Computed values

PET-OMat-S (machine-learned potential) predicts that rhombohedral PuLa$_{2}$B$_{6}$C$_{3}$ (space group R$\bar{3}$m) (remark: not the ground state) has a B$_{0}$ of 147 GPa.
vdW-DF3-opt2 predicts that a Pb-for-Ag substitution in hexagonal Ca$_{2}$Mg$_{3}$Ag intermetallic (space group P6$_{3}$/mmc) (1 of 6 replaced) (remark: doubtful: it includes the strain energy of another functional's geometry) has a ΔE$_{sub}$ of -0.40 eV.
PBEsol predicts that a neutral O vacancy (next to 4 Mg and 2 Ni) in Mg5Ni3O8 (space group R-3m) (32-atom cell, from the pure elements) has an E$_{form}$ of 4.79 eV.
PBEsol gives a Sc-for-Cu substitution in chalcopyrite GaCuS$_{2}$ (space group I$\bar{4}$2d) (1 of 10 replaced) (remark: doubtful: the moment doesn't fit the electron count, so bands are partly filled on this k-mesh) a M$_{tot}$ per cell of 1.234 μB and a highest spin moment of any atom of 0.460 μB.
r2SCAN predicts that a Se-for-S substitution (4-fold site) in monoclinic titanium vanadium sulfide TiVS$_{3}$ (space group P2$_{1}$/m) (1 of 18 replaced) has a ΔE$_{sub}$ of 0.59 eV.
r2SCAN gives a neutral Y-on-Ba antisite defect in orthorhombic AgYBaSSe$_{2}$ (space group Cmcm) (36 atoms per supercell) a mean radial shift ⟨Δr⟩ of the defect's first neighbours (negative if inward) of -0.172 Å and a maximum displacement of a host atom from its unrelaxed position of 0.229 Å.
r2SCAN gives hexagonal LaZrNi$_{4}$Ga$_{2}$ intermetallic (space group P$\bar{6}$m2) an average DOS within approximately ±0.4 eV of the Fermi level of 0.661 states/eV per atom.
HSE06 predicts that a (110)-oriented surface of tetragonal Ta$_{3}$MnRu$_{2}$ intermetallic (space group P4/mmm) (film thickness 4.3 Å) (remark: doubtful: it includes the strain energy of another functional's geometry) has a surface formation energy of 2.70 J m-2.
rVV10 predicts that orthorhombic PtNiCuRu intermetallic (space group Imm2) has a calculated energy gap of 0.00 eV.
MACE-MPA-0 (machine-learned potential) gives a Si-for-P substitution in orthorhombic B$_{4}$N$_{3}$P (space group Amm2) (1 of 8 replaced) a ΔE$_{sub}$ of 1.53 eV.
r2SCAN gives a (100)-oriented surface of orthorhombic indium titanium oxide In$_{2}$TiO$_{3}$ (space group Pnma) (film thickness 12.0 Å) an avg. NN distance r$_{NN}$ of 2.002 Å, a vertical distance between the film's topmost and bottommost nuclei of 12.49 Å and a minimum interatomic distance of 1.791 Å.
rVV10 gives SnSe (space group P21/m) a calculated energy gap of 0.50 eV. As measured, SnSe (orthorhombic (GeS-type, Pnma)) has a band gap of 0.99 eV (single crystal, 20 K, x-polarised optical absorption).
r2SCAN gives rhombohedral MgYCo$_{3}$Cu intermetallic (space group R3m) an E$_{f}$ of -0.14 eV/atom.
LDA+U+SOC gives a (0001)-oriented surface of 1T-NiLi$_{2}$O$_{2}$ (film thickness 14.8 Å) a total magnetic moment per atom of 0.40 μ_B/atom.
LDA gives a neutral Mg-on-Zn antisite in MgZnS2 (space group I-42d) (32-atom cell, from the pure elements) (remark: doubtful: it includes the strain energy of another functional's geometry) an E$_{form}$ of -1.44 eV.
PBEsol gives a (110)-oriented surface of tetragonal Ti$_{2}$VFe intermetallic (space group P4/mmm) (film thickness 6.2 Å) (remark: doubtful) a surface formation energy of 2.42 J m-2.